Calculated properties

A two-dimensional structure of 4H-stannic sulfide (2-layer stack) was studied in DFT (LDA), where its ionization energy equals 6.9 eV. Experiment gives SnS2 (P-3m1) an ionisation energy of 6.44 eV (single crystal, 300 K, slight surface contamination, possible band bending, XPS).
A slab cut parallel to the (11-20) plane of sodium yttrium tetrafluoride (~8 Å thick ({110} of the parent cubic lattice), outermost Y replaced by Tl) was studied in DFT (PBE), where its ionization energy equals 7.7 eV.
A sheet of Bi3SbTe6 (Cm) (1 layer) was studied in DFT (LDA), where its ionization energy equals 5.5 eV.
Within DFT (LDA), a (010) slab of monoclinic copper germanium sulphide (Cc) (16.7 Å thick) is found to have an ionization energy of 5.3 eV.
Within DFT (LDA), a two-dimensional structure of SnBiSbTe4 (R3m) (layer number N = 1) (remark: doubtful) is found to have an ionization energy of 5.2 eV.
Within r2SCAN+D3(BJ), the (10-10) surface of Mg2SnS3 (P-3m1) (6.6 Å film) is found to have an ionization energy of 6.0 eV.
Within DFT (LDA), a two-dimensional structure of CaCdBr4 (P2/m) (layer number N = 1) is found to have an ionization energy of 7.7 eV.
The (100) surface of FeTeS (Pmn21) (7.2 Å film) was studied in LDA+U (remark: doubtful), where its ionization energy equals 5.2 eV.
The (010) surface of GaAl3As4 (Cm) (9.9 Å film) was studied in HSE06@PBE, where its ionization energy equals 5.8 eV.
A (110) slab of zinc-blende indium mononitride (7.1 Å thick) was studied in PBE+D3(BJ), where its ionization energy equals 5.3 eV.
A (11-20) slab of ordered Ga0.4In0.6As (R3m) (8.4 Å thick) was studied in DFT (r2SCAN), where its ionization energy equals 5.2 eV.
Within HSE06@PBE, a (010) slab of PbSnS2 (Amm2) (8.2 Å thick) is found to have an ionization energy of 5.6 eV.
Within DFT (LDA), a (110) slab of anatase titanium(IV) oxide (I41/amd) (5.3 Å thick) is found to have an ionization energy of 7.5 eV. When TiO2 (anatase, I41/amd) is measured, the ionisation energy is 7.3 eV (valence band maximum relative to vacuum).
Within HSE06@PBE, a two-dimensional structure of 3R-moly disulfide (2-layer stack) (remark: doubtful) is found to have an ionization energy of 5.5 eV. Experiment gives MoS2 (2H monolayer, P63/mmc) an ionisation energy of 6.02 eV (monolayer, UPS).
Within HSE06@PBE, a (110) slab of zinc monoxide (F-43m) (6.5 Å thick) is found to have an ionization energy of 7.5 eV. In experiments on ZnO (P63mc), the ionisation energy is 7.92 eV.
Within PBE0@PBE, a (0001) slab of corundum-type diindium trioxide (7.4 Å thick) is found to have an ionization energy of 8.2 eV. Measurements on In2O3 (Ia-3) find an ionisation energy of 8.15 eV.